Computed values

According to r2SCAN meta-GGA, La$_2$CuZnAl$_6$ in P4mm has a V/N of 19.9 Å^3/atom.

According to DFT (PBEsol), GaAl$_2$As$_2$Sb in Imm2 ((010) in-plane biaxial strain of +2.4%) has a V/N of 25.6 Å^3/atom.

According to DFT (PBEsol), TaMo$_2$C in P6$_3$/mmc has a V/N of 13.8 Å^3/atom.

According to PET-OMat-S (machine-learned potential), La$_3$Tl$_2$Ga in P$\bar{3}$m1 has a V/N of 30.2 Å^3/atom.

At the rev-vdW-DF2 level, Zn$_4$BiTeSBr in I$\bar{4}$m2 (remark: doubtful: it relaxed to a cell whose proportions differ from the given one's by over 8%) shows a V/N of 23.1 Å^3/atom.

At the rVV10+U level, cubic LaFeO3 in Pm-3m shows a V/N of 12.6 Å^3/atom. Experiment gives LaFeO3 (Pnma) a volume of 12.10 Å³/atom (50 K, diffraction).

According to DFT (PBEsol), K$_2$SnWO$_6$ in Fm$\bar{3}$m has a V/N of 12.7 Å^3/atom.

According to r2SCAN+D3(BJ), Nb$_2$S$_3$O in Pm has a V/N of 18.5 Å^3/atom.